DFT results

Formula	Symmetry	Case	measured	Functional	Bulk modulus [GPa]
hexagonal ordered Ge1.5Sn1.5N4	P-6	-	-	PET-OMat-S (machine-learned potential)	94
TiNbCN	P4/mmm	-	-	DFT-PBEsol	308
rhombohedral strontium cobalt iridium oxide Sr3CoIrO6	R-3c	-	-	CHGNet 0.3.0 (machine-learned potential)	90
cubic lanthanum indium boride La3InB	Pm-3m	-	-	DFT-PBE	45
HfZrGe2O8	I-4	-	-	SevenNet-0 (machine-learned potential)	208
rhombohedral silver antimony disulfide	R-3	-	-	PET-MAD-S 1.6 (machine-learned potential)	28
cubic ordered Hf0.25Ti0.75N	Pm-3m	-	-	GFN1-xTB (tight binding)	221
Sn2C3Si3	P3m1	-	-	MACE-MPA-0 (machine-learned potential)	94
Hf2W	Fmmm	-	-	MACE-MPA-0 (machine-learned potential)	140
Mn2SeTe	P-6m2	-	-	MACE-MPA-0 (machine-learned potential)	45
trigonal lead silicide Pb3Si	P3m1	-	-	DFT-PBEsol	34
MgS	F-43m	-	MgS (Fm-3m): bulk modulus = 78.9 GPa (powder, high-pressure equation of state)	DFT-PBEsol	57
tetragonal ordered Hf0.5Zr0.5O2	P-4m2	-	-	DFT-PBEsol	199
rhombohedral ordered SnS0.5Se0.5	R-3m	-	-	DFT-PBEsol	58
cubic magnesium monoxide	Pm-3n	-	MgO (Fm-3m): bulk modulus = 159.9 GPa (isothermal, acoustic)	DFT-r2SCAN	105
gray tin (elemental tin)	-	-	bulk modulus = 42.5 GPa (semiconducting form)	DFT (LDA)	46
rock-salt zinc monoxide	-	-	bulk modulus = 202.5 GPa (powder, 300 K, high-pressure X-ray diffraction)	DFT-PBEsol	187
rhombohedral ordered Sn0.3Si0.7	R3m	-	-	PET-OMAD-S (machine-learned potential)	67
rhombohedral InBAsSb	R3m	-	-	DFT-PBE	62
ZrN	Fm-3m	on the lattice of TiN	unstrained ZrN (cubic rocksalt, Fm-3m): bulk modulus = 249 GPa	DFT-PBE	619
orthorhombic hafnium tin oxide Hf2Sn3O10	Cmmm	-	-	MACE-MPA-0 (machine-learned potential)	183
rhombohedral yttrium scandium gallium nitride YSc2GaN4	R3m	-	-	PET-OMAD-S (machine-learned potential)	190
orthorhombic Ta4Ti4CN7	Amm2	-	-	MACE-MPA-0 (machine-learned potential)	271
monoclinic Pt3PdO3Te	Pm	-	-	DFT-PBEsol	134